Q: What does r2SCAN give for triclinic LiNa₃H₄Te₄ in P1 (remark: doubtful)?
A: The conduction-band effective mass is 0.45 m₀.

Task: estimate the r2SCAN+SOC result for Ru2Ni in I4/mmm.
Answer: cell volume per atom 12.6 Å3/atom

Q: What does r2SCAN give for B20 RuGe?
A: The calculated band gap Eg is 0.18 eV.
Measurements on it find a band gap of 0.15 eV (B20 cubic, ceramic, electrical resistivity).

Task: estimate the PBEsol result for SrCaSi in P42/mmc.
Answer: elastic stiffness constant C44 12.72 GPa, ν_VRH 0.266, longitudinal wave speed cL in a polycrystal 4.741 km s⁻¹, transverse wave speed cT in a polycrystalline solid 2.675 km s⁻¹ and Debye characteristic temperature from elastic data 276.8 K